First-principles data

formula; symmetry; case; theory; result; experiment
NaK3TiS4; P-43m; constrained to the NaAg3TiS4 lattice; M08-SO; computed minimum direct band gap 5.040 eV; -
LiCdInSe3; Cm; +2.4% biaxial strain in the (001) plane; r²SCAN+D4; computed minimum direct band gap 1.498 eV; -
ordered RbNa0.5Li0.5ZnSe2; C222; -; HSE06; computed minimum direct band gap 2.591 eV; -
ZnGa2GeN4; I-42m; -; DD-r²SCANH+SOC; computed minimum direct band gap 3.433 eV; ZnGa2GeN4 (alloy, P63mc): band gap 3.02 eV
TiAuAl; F-43m; constrained to the ZrAuAl lattice; PBEsol; computed minimum direct band gap 0.667 eV; -
SrSbNO2; Ima2; -; mBJ; computed minimum direct band gap 1.251 eV; -
MoO3-II; -; +0.75% uniaxial deformation along [001]; HISS+SOC; computed minimum direct band gap 4.926 eV; MoO3 (orthorhombic alpha-MoO3, Pnma): smallest direct gap 3.2 eV (nanostructure, diffuse reflectance spectroscopy)
CaMgSe2; Cmcm; -; HSE06; computed minimum direct band gap 3.112 eV; -
Al2Se5; I4/m; (001) biaxial strain, ε = -0.5%; r²SCAN+D3(BJ)-ATM; computed minimum direct band gap 2.167 eV; -
CdHg2Zn2Te5; I-4m2; -; DSH; computed minimum direct band gap 1.191 eV; -
ordered In0.6Al0.4P0.6As0.4; Imm2; (001) biaxial strain, ε = -2%; HSE06; "computed minimum direct band gap 1.616 eV; strain energy 6.686 meV per atom; avg. in-plane stress (+ = tension) -2.231 GPa"; -
Ca2HgZnS4; R3m; -; evGW0@r²SCAN; computed minimum direct band gap 2.183 eV; -
ordered Cd0.5Hg0.5S; R3m; -; GAM; computed minimum direct band gap 0.377 eV; -
shcherbinaite (V2O5); -; sheared by +1.5% between the [010] and [100] axes; r2SCAN; computed minimum direct band gap 2.464 eV; unstrained V2O5 (Pmmn): smallest direct gap 2.3 eV (powder, diffuse reflectance)
Au2CdSiTe4; I-42m; -; HSE06; computed minimum direct band gap 0.342 eV; -
Be2CdZnSe4; R3m; -; HSE06; "computed minimum direct band gap 2.480 eV; harmonic average of the effective mass of holes over crystal directions 0.477 m0"; -
RhAsSe; P2_13; -; HSE06; computed minimum direct band gap 1.964 eV; -
FrLi3S2; P-3m1; -; PBEsol+SOC; computed minimum direct band gap 2.655 eV; -
Na2MgZrSe4; P2/m; (010) biaxial strain, ε_∥ = +1%, ε_⊥ = 0; rSCAN; computed minimum direct band gap 1.009 eV; -
Sn5PbAs6; Cm; constrained to the Sn5GeAs6 lattice; HISS; computed minimum direct band gap 0.529 eV; -
CdH4O2Br2; C2/m; -; GW (G0W0@r²SCAN); computed minimum direct band gap 5.768 eV; -
NaTlAg2Te2; P-3m1; on the lattice of NaTlAu2Te2; HSE06; computed minimum direct band gap 1.090 eV; -
SrTe; P6_3/mmc; -; RS-DDH; computed minimum direct band gap 3.112 eV; SrTe (Fm-3m): smallest direct gap 3.6 eV (optical spectroscopy)
rhombohedral BaTiO3; R3m; +1% biaxial strain in the (10-10) plane; GLLB-SC; computed minimum direct band gap 4.621 eV; unstrained BaTiO3 (tetragonal, P4mm): smallest direct gap 3.05 eV (single crystal, 298 K, from k^2 extrapolation, optical absorption edge)